Computed values

Formula	Symmetry	Case	Theory	Atomic volume [Å³/atom]	measured
GaAl3N3As	Cm	-	HSE06	13.3	-
tetragonal barium ruthenium rhodium phosphide BaRuRhP2	I-4m2, No. 119	-	HSE06	19.6	-
Ir2RhCu	Pmm2	-	r2SCAN+SOC	13.5	-
tetragonal Nb4Co3Ir intermetallic	I4/mmm, No. 139	uniaxial strain ε = -3% along [110]	PET-MAD-S 1.6 (machine-learned potential)	14.4	-
tetragonal platinum gallium silicide Pt2GaSi	P4/mmm, No. 123	-	PBEsol	14.5	-
stannite SnZnCu2Se4	-	-	r2SCAN	23.1	volume = 22.93 Å³/atom (diffraction)
cubic SrPd7 intermetallic	Fm-3m, No. 225	-	PBEsol	15.9	-
trigonal SnPtTe3S	P3m1, No. 156	uniaxial strain ε = -0.5% along [11-20]	r2SCAN+rVV10	26.3	-
HfRhNiSn	F-43m	-	SevenNet-0 (machine-learned potential)	16.5	-
monoclinic In2SrBa2AsP3	Cm, No. 8	-	HSE06	28.7	-
MgZrRhCu	F-43m	-	r2SCAN	16.3	-
cubic gold lead antimonide AuPbSb	F-43m, No. 216	-	PET-OMAD-S (machine-learned potential)	26.9	-